Computed values

MoN (molybdenum mononitride) (space group P3m1), ruthenium at the molybdenum position, site fraction 1/18 | SG4 | density of electronic states g(E) within roughly 0.4 eV on either side of the Fermi level 0.508 states/eV per atom
cotunnite-type manganous fluoride | vdW-DF2 (remark: not the ground state) | maximum site-projected spin moment 4.573 μB [expt.: MnF2 (P42/mnm): ordered moment 5.12 μB (for Mn, neutron powder diffraction)]
Fe2CoNi (space group Pmmm), (1 1 0) face, film thickness 8.1 Å | vdW-DF2 | density of electronic states g(E) within roughly 0.2 eV on either side of the Fermi level 1.048 states/eV per atom | spin polarization near the Fermi level -65.02 % | maximum site-projected spin moment 2.792 μB
Hf2ZnC, (10-10) thin film, ≈8-Å-thick layer with the outermost Zn substituted by In, indices in the ordered crystal's lattice basis | HSE | theoretical bandgap energy 0.0 eV